## strontium barium ruthenium oxide (SrBaRu2O6) (Fm-3m, cubic), 8 GPa
MACE-MPA-0 (machine-learned potential) results
atomic volume: 12.5 Å³/atom

## zinc-blende InSb (F-43m), +2% uniaxial strain along [001]
PET-OMat-S (machine-learned potential) results
atomic volume: 36.7 Å³/atom
experiment: unstrained InSb (F-43m): volume 33.98 Å³/atom (diffraction)

## ordered Sn0.125Si0.875 (P-43m, cubic)
TPSS results
atomic volume: 21.9 Å³/atom

## NiAs-type AlP (P63/mmc)
PET-OMat-S (machine-learned potential) results
atomic volume: 16.2 Å³/atom

## HK2N (R3m, rhombohedral)
SevenNet-0 (machine-learned potential) results
atomic volume: 20.6 Å³/atom

## SnGeSi6 (R3m)
PBE results
atomic volume: 22.5 Å³/atom

## FGaHfN2 (P-6m2, hexagonal)
PET-MAD-S 1.6 (machine-learned potential) results
atomic volume: 12.0 Å³/atom

## Li2V3GaO8 (P2/c)
PBE+U results
atomic volume: 10.7 Å³/atom

## Heusler Ag2LiSn (Fm-3m, cubic)
PET-MAD-S 1.6 (machine-learned potential) results
atomic volume: 18.1 Å³/atom
experiment: volume 17.90 Å³/atom (293 K, diffraction)

## ordered MgSe0.4Te0.6 (I-4m2, tetragonal)
LAK results
atomic volume: 31.2 Å³/atom

## C15 CaPd2 (Fd-3m, cubic)
PBE results
atomic volume: 19.6 Å³/atom

## AsBa2Br2Cs (P-6m2, hexagonal), (0001) plane strained biaxially by +0.75%
PET-OMAD-S+D3(BJ) (machine-learned potential) results
atomic volume: 38.1 Å³/atom

## GeSc2Se4 (I-4m2)
PBE results
atomic volume: 23.8 Å³/atom

## Ge2HfO6Zr (P4/mmm, tetragonal)
SevenNet-l3i5 (machine-learned potential) results
atomic volume: 14.0 Å³/atom

## tantalum niobium molybdenum carbide (Ta2Nb2MoC5) (Imm2, orthorhombic)
PET-OMat-S (machine-learned potential) results
atomic volume: 11.2 Å³/atom

## layered perovskite MoO4Sr2
LAK results
atomic volume: 14.5 Å³/atom

## Y2InAl2N5 (R3m)
MACE-MPA-0+D3(BJ) (machine-learned potential) results
atomic volume: 11.6 Å³/atom

## ordered Cd0.75Hg0.25Te (Pm, monoclinic), [010] axis strained uniaxially by -1.5%
Stillinger-Weber (force field) results
atomic volume: 33.7 Å³/atom

## intermetallic RbAu (Pm-3m, cubic)
r2SCAN+rVV10 results
atomic volume: 33.0 Å³/atom
experiment: volume 34.64 Å³/atom (diffraction)

## zinc tantalum antimonide (ZnTaSb2) (R3m, rhombohedral)
PBEsol results
atomic volume: 28.9 Å³/atom

## PbSSe4 (Pmn21, orthorhombic)
rev-vdW-DF2 results
atomic volume: 26.2 Å³/atom

## ClMg2Sb (R3m, rhombohedral)
MACE-MPA-0 (machine-learned potential) results
atomic volume: 26.6 Å³/atom

## PtNiCu2 (R3m)
PBEsol results
atomic volume: 12.3 Å³/atom

## cubic CsPbF3 (Pm-3m)
PET-MAD-S 1.6 (machine-learned potential) results
atomic volume: 22.5 Å³/atom
experiment: volume 21.77 Å³/atom (diffraction)